| compound | symmetry | case | functional | volume [Å^3/atom] | experiment |
|---|---|---|---|---|---|
| TiTaNb2N4 | R-3m | - | MACE-MPA-0 (machine-learned potential) | 10.6 | - |
| Bi$_3$Te$_2$Se | P3m1, trigonal | -4.5% [1$\bar{1}$00] uniaxial strain | PET-OMAD-S+D3(BJ) (machine-learned potential) | 29.8 | - |
| perovskite CaTiO$_3$ | Pnma, orthorhombic | +0.5% [001] uniaxial strain | PET-MAD-S 1.6 (machine-learned potential) | 11.2 | unstrained CaTiO3 (Pnma): volume 11.18 Å³/atom (diffraction) |
| Ru$_4$GeSi$_3$ | P2$_1$, monoclinic | P = 10 GPa | r2SCAN | 12.8 | - |
| FeAl | Pm$\bar{3}$m, cubic | +1% [001] uniaxial strain | MACE-MPA-0 (machine-learned potential) | 11.7 | unstrained FeAl (Pm-3m): volume 12.32 Å³/atom (diffraction) |
| InSbSe$_2$Te | R3m, rhombohedral | - | LDA | 26.2 | - |
| Ta$_2$NbCN$_2$ | P3m1, trigonal | - | PET-OMAD-S (machine-learned potential) | 10.9 | - |
| Cs2CdSeSO6 | R-3m | R-3m order with 100% unlike pairs | MACE-MPA-0+D3(BJ) (machine-learned potential) | 18.6 | - |
| MnFeAlSb | P2$_1$, monoclinic | +1.5% [001] uniaxial strain | SevenNet-0 (machine-learned potential) | 14.7 | - |
| Sb$_3$GaAs$_4$ | P3m1, trigonal | - | PBEsol | 28.7 | - |
| Mg$_5$ZnO$_6$ | P$\bar{6}$m2, hexagonal | - | r2SCAN | 11.0 | - |
| hexagonal CdS | - | - | SevenNet-l3i5+D3(BJ) (machine-learned potential) | 25.3 | volume 25.12 Å³/atom (diffraction) |
| NaAuTe | P6$_3$/mmc, hexagonal | -0.5% [0001] uniaxial strain | vdW-DF | 28.1 | unstrained NaAuTe (P63/mmc): volume 25.54 Å³/atom (diffraction) |
| SnSiO4 | Ima2 | - | LDA | 23.3 | - |
| WMoTa$_2$S$_8$ | P3m1, trigonal | - | PBE+D3(BJ) | 18.1 | - |
| TiIr$_3$O$_8$ | C2/m, monoclinic | +2.4% [010] uniaxial strain | SevenNet-l3i5 (machine-learned potential) | 11.0 | - |
| CrGeTe2 | Pnnm | +0.8% biaxial strain in the (001) plane | PET-OMat-S (machine-learned potential) | 26.1 | - |
| La2MnSn4 | Cmmm | - | PBE | 26.9 | - |
| rhombohedral B$_4$C | - | - | PBEsol | 7.3 | - |
| δ-MoN | P6$_3$mc, hexagonal | - | optB88-vdW | 10.2 | volume 10.01 Å³/atom (diffraction) |
| InAlO3 | R32 | +2% biaxial strain in the (10-10) plane | PBEsol | 10.8 | - |
| BiIn$_3$O$_6$ | R3, rhombohedral | - | PBE | 14.1 | - |
| Fe$_7$Co | Im$\bar{3}$m, cubic | - | EAM (force field) | 11.6 | - |
| RbNaCO$_3$ | P3m1, trigonal | -1.5% [0001] uniaxial strain | PBEsol | 15.6 | - |
| MoAg | Cmmm, orthorhombic | - | TPSS | 16.0 | - |
| rhombohedral KNbO3 | R3m | at 6 GPa | LDA | 12.0 | KNbO3 (P4mm) at ambient pressure: volume 12.98 Å³/atom (diffraction) |
| Nb6AlSb | Pm-3 | +1% uniaxial strain along [111] | PBEsol | 17.9 | - |
| Fe$_2$CoNi | P2/m, monoclinic | - | MACE-MPA-0 (machine-learned potential) | 11.5 | - |
| GdCr$_2$Ge$_2$ | I4/mmm, tetragonal | - | PBEsol | 16.4 | - |
| AuInTe2 | R3m | - | PBE | 34.8 | - |
| Pb$_2$SSe | P4/nmm, tetragonal | - | r2SCAN+rVV10 | 27.6 | - |
| In6NP3Sb2 | P3m1 | - | PBE | 27.7 | - |